crystal & symmetry & case & method & remark & result & expt. \\
\hline
ordered Cd$_{0.25}$Zn$_{0.75}$S$_{0.5}$Te$_{0.5}$ & Amm2, orthorhombic & chemically ordered, Ima2 & PET-MAD-S 1.6 (machine-learned potential) & - & volume 25.3 Å³ per atom & - \\
Sn3Ge4SeTe6 & Cm & -3% biaxial strain in the (001) plane, other dimensions held & DFT-HSE06 & - & calculated smallest direct gap 0.511 eV & - \\
zinc-blende GaP & F-43m & - & GW (G₀W₀@LDA) & - & calculated band gap 2.23 eV & band gap = 2.25 eV (p-type) \\
GaIn$_2$BiO$_6$ & R3, rhombohedral & - & SevenNet-l3i5 (machine-learned potential) & without LO-TO splitting & highest zone-center phonon frequency 565 cm⁻¹ & - \\
SnCuAg$_2$ & Pmm2, orthorhombic & - & DFT-PBEsol & doubtful: it includes the strain energy of another functional's geometry & formation energy 0.03 eV per atom & - \\
VAsBr & - & two-dimensional crystal & DFT-PBEsol & - & calculated band gap 0.00 eV & - \\
PbAl2ZrO6 & P4/mmm & at 12 GPa & DFT-PBE & - & volume 9.9 Å³ per atom & - \\
MoTiK$_2$O$_6$ & Amm2, orthorhombic & - & DFT-PBEsol & - & density 4.228 g/cm³; mean distance to the nearest neighbour 1.968 Å; lattice constant a 7.748 Å; lattice constant b 5.657 Å; lattice constant c 5.699 Å; mean distance from the Mo site to its 4 nearest neighbours 1.816 Å & - \\
Al$_2$Se$_3$ & P6$_1$, hexagonal & external pressure of 2 GPa & DFT (LDA) & - & lattice constant a 6.640 Å; lattice constant c 17.56 Å; density 4.324 g/cm³; mean distance to the nearest neighbour 2.368 Å & Al2Se3 (defect wurtzite, P63mc) at ambient pressure: density = 3.91 g/cm³ \\
C15 V$_2$Zr & - & - & DFT-r2SCAN & - & density of states within about 0.2 eV of the Fermi level 2.079 states/eV per atom & - \\
ordered SnS$_{0.5}$Se$_{0.5}$ & R$\bar{3}$m, rhombohedral & - & MACE-MPA-0 (machine-learned potential) & - & shear modulus (Hill average) 19.68 GPa; Young's modulus (Hill average) 52.35 GPa; elastic constant C11 75.62 GPa; elastic constant C12 32.90 GPa; elastic constant C13 44.29 GPa; elastic constant C33 67.85 GPa & - \\
Sn$_2$C$_3$Si$_3$ & Pm, monoclinic & - & DFT-PBE & - & density of states within about 0.2 eV of the Fermi level 0.250 states/eV per atom & - \\
Co & Fm-3m & - & DFT-r2SCAN & - & density of states within about 0.2 eV of the Fermi level 0.648 states/eV per atom; mean Fermi velocity 5.377 10⁵ m/s; spin polarisation near the Fermi level -61.18 %; shear modulus (Hill average) 108.7 GPa; Young's modulus (Hill average) 278.5 GPa; elastic constant C11 287.9 GPa & Young's modulus = 199.7 GPa (β (fcc), 298 K), C11 = 225 GPa (298 K); Co (P63/mmc): shear modulus = 76.532 GPa \\
Mg2ZnHgSTe3 & Pmm2 & +1% biaxial strain in the (001) plane & DFT-PBEsol & - & volume 29.5 Å³ per atom & - \\
Cr$_2$OSBr$_2$ & Pmm2, orthorhombic & - & rev-vdW-DF2 & - & largest spin moment on one atom 2.960 μB & - \\
ordered GeS$_{0.5}$Se$_{0.5}$ & - & two-dimensional crystal, +2.4% in-plane biaxial strain & DFT (LDA) & - & hole mass (harmonic mean over directions) 0.500 m_e & - \\
ordered Sc$_{0.25}$Ga$_{0.25}$Al$_{0.5}$N & Pm, monoclinic & - & PET-MAD-S 1.6 (machine-learned potential) & - & volume 11.6 Å³ per atom & - \\
4H-Ge & - & +2% (0001) biaxial strain, out-of-plane dimension fixed & PW91 & - & lowest optical phonon at the zone centre (negative if imaginary) 46.46 cm⁻¹ & - \\
Al$_2$Cu$_2$Pd$_2$Au$_3$ & P3m1, trigonal & +1.5% uniaxial deformation along [0001] & rSCAN & - & density of states within about 0.2 eV of the Fermi level 0.322 states/eV per atom & - \\
Nb$_3$YC$_3$ & P$\bar{6}$m2, hexagonal & under biaxial strain of +1.5% in the (0001) plane & DFT-PBE & - & strain normal to the (0001) plane -2.165 % & - \\
ScInGaN3 & I4mm & - & DFT-PBE & - & calculated smallest direct gap 0.971 eV & - \\
In$_3$ScO$_6$ & R3, rhombohedral & - & DFT (LDA) & - & volume 12.2 Å³ per atom & - \\
ordered In$_{0.125}$Ga$_{0.25}$Al$_{0.625}$N & P$\bar{4}$2m, tetragonal & - & DFT-PBE & - & lattice constant a 4.521 Å; lattice constant c 9.012 Å; density 4.519 g/cm³; mean distance to the nearest neighbour 1.933 Å; shortest distance from Al to its first shell of neighbours 1.905 Å; longest distance from Al to its first shell of neighbours 1.918 Å & - \\
BaSn3O4 & - & sheet & DFT-HSE06 & doubtful & electron affinity 3.50 eV & - \\